{"compound": "Ca3Mg", "space_group": "No. 194", "method": "PBEsol", "volume [Å³ per atom]": 35.0}
{"compound": "CdAt2", "space_group": "No. 137", "method": "rVV10", "volume [Å³ per atom]": 44.2}
{"compound": "LiLuNiSn", "space_group": "No. 216", "method": "HISS+SOC", "volume [Å³ per atom]": 16.5}
{"compound": "Ba2Sr2Ti2Te7Se", "space_group": "No. 1", "system": "at 6 GPa", "method": "PBEsol", "volume [Å³ per atom]": 28.7}
{"compound": "HfV2O", "space_group": "No. 65", "method": "HSE06", "remark": "doubtful: it relaxed to a cell whose proportions differ from the given one's by over 8%", "volume [Å³ per atom]": 13.1}
{"compound": "InBiO4", "space_group": "No. 65", "system": "(001)-plane biaxial strain: -0.75%", "method": "HSE06", "volume [Å³ per atom]": 13.1}
{"compound": "LaCuO3", "space_group": "No. 167", "system": "-2.4% uniaxial deformation along [0001]", "method": "PET-OMat-S (machine-learned potential)", "volume [Å³ per atom]": 11.7, "expt.": "unstrained LaCuO3 (R-3c): volume 11.54 Å³/atom (diffraction)"}
{"compound": "Al3GaO4", "space_group": "P1", "system": "+2.4% uniaxial strain along [001]", "method": "SCAN+rVV10", "volume [Å³ per atom]": 14.8}
{"compound": "CsRb2NbSe3Te", "space_group": "No. 8", "system": "+2% uniaxial deformation along [010]", "method": "r2SCAN", "volume [Å³ per atom]": 40.3}
{"compound": "W2SO5", "space_group": "No. 99", "method": "r2SCAN", "volume [Å³ per atom]": 18.0}
{"compound": "NaYRuH6", "space_group": "No. 216", "method": "LDA", "volume [Å³ per atom]": 9.0}
{"compound": "InGaAl2P2Sb2", "space_group": "No. 3", "system": "(001)-plane biaxial strain: -1.2%", "method": "PET-OMat-S (machine-learned potential)", "volume [Å³ per atom]": 26.2}